Simulation summary

r2SCAN meta-GGA gives the Na-Bi compound NaBi$_{2}$ (Fd$\bar{3}$m) (remark: doubtful) an E$_{f}$ of -0.14 eV per atom. HSE06 hybrid DFT gives ScIn$_{2}$AlN$_{4}$ (scandium indium aluminum nitride) (Cmmm) (under 3 GPa) a largest N–ligand distance in the first coordination shell of 2.354 Å and a (V − V$_{0}$)/V$_{0}$ of -1.347 %. BEEF-vdW gives ordered La$_{3}$As$_{1.5}$P$_{0.5}$ (Cm) (under uniaxial strain of +0.5% in the [100] direction) an electronic density of states near the Fermi level (within about 0.2 eV) of 0.878 states/eV per atom, a strain energy E$_{s}$ of 0.111 meV/atom and a σ$_{uniaxial}$ (tensile > 0) of 0.226 GPa. PET-OMAD-S+D3(BJ) (machine-learned potential) predicts that CdGa$_{2}$Se$_{4}$ (cadmium selenogallate) (P$\bar{4}$2m) has an E$_{f}$ of -0.52 eV per atom. r2SCAN meta-GGA predicts that Ag$_{3}$AuSe$_{2}$ (silver gold selenide) (R32) (under uniaxial strain of +1% in the [11$\bar{2}$0] direction) has an average Poisson strain of -0.406 %. r2SCAN meta-GGA gives Hf$_{6}$CO$_{2}$ (P$\bar{3}$1m) an electronic density of states near the Fermi level (within about 0.2 eV) of 0.667 states/eV per atom. r2SCAN meta-GGA gives GdFe$_{2}$Si$_{2}$ (gadolinium iron silicide) (I4/mmm) a net magnetization of 1.79 μ_B/atom. PET-OMat-S (machine-learned potential) predicts that LiCrSe$_{2}$ (lithium chromium selenide) (R3m) has a mean atomic volume of 20.3 Å3/atom. BEEF-vdW predicts that Ti$_{4}$PdPt$_{3}$Ge$_{4}$ (titanium palladium platinum germanide) (P$\bar{4}$3m) has a directionally averaged hole effective mass (harmonic mean) of 0.715 m_0, an isotropic shear modulus μ (Hill approximation) of 50.71 GPa, an aggregate Young's modulus Y (VRH) of 135.4 GPa, a highest Γ-point phonon frequency of the simulation cell of 267.9 cm⁻¹, an energy relative to the composition-weighted average of TiPtGe and TiPdGe in their F$\bar{4}$3m forms of 0.726 meV/atom and a Poisson's ratio (Voigt–Reuss–Hill average) of 0.335. mTASK gives In$_{4}$GaP$_{4}$As (I$\bar{4}$m2) an electron effective mass m* of 0.11 m_0. r2SCAN meta-GGA gives rock-salt MgS (Fm-3m) a mean atomic volume of 17.5 Å3/atom. In experiments on MgS (Fm-3m), the volume is 17.61 Å³/atom (diffraction). GGA-PBEsol gives A-type Y2O3 (P-3m1) a mean atomic volume of 13.2 Å3/atom. Measurements on Y2O3 (Ia-3) find a volume of 15.07 Å³/atom (298 K, diffraction). HSE03 predicts that the Sr-Mg-Ag-Sn compound SrMgAgSn$_{2}$ (I$\bar{4}$m2) (under uniaxial strain of +3% in the [001] direction) has a calculated band gap of 0.00 eV. r2SCAN meta-GGA predicts that LaRu$_{2}$RhB$_{2}$ (lanthanum ruthenium rhodium boride) (Cmmm) (same cell size and shape as YRu$_{2}$RhB$_{2}$) has an electronic density of states near the Fermi level (within about 0.2 eV) of 0.435 states/eV per atom, a directionally averaged bare plasma frequency of 4.414 eV and a ⟨ρλ⟩ (orientational average) of 12.83 10⁻¹⁶ Ω m². r2SCAN meta-GGA predicts that Zr3In (P63/mmc) has an electronic density of states near the Fermi level (within about 0.2 eV) of 0.875 states/eV per atom. HSE06 hybrid DFT predicts that CdAl$_{4}$As$_{4}$S (R3m) ((0001)-plane biaxial strain: +1.5%, cell clamped out of plane) has a calculated smallest direct gap of 2.277 eV.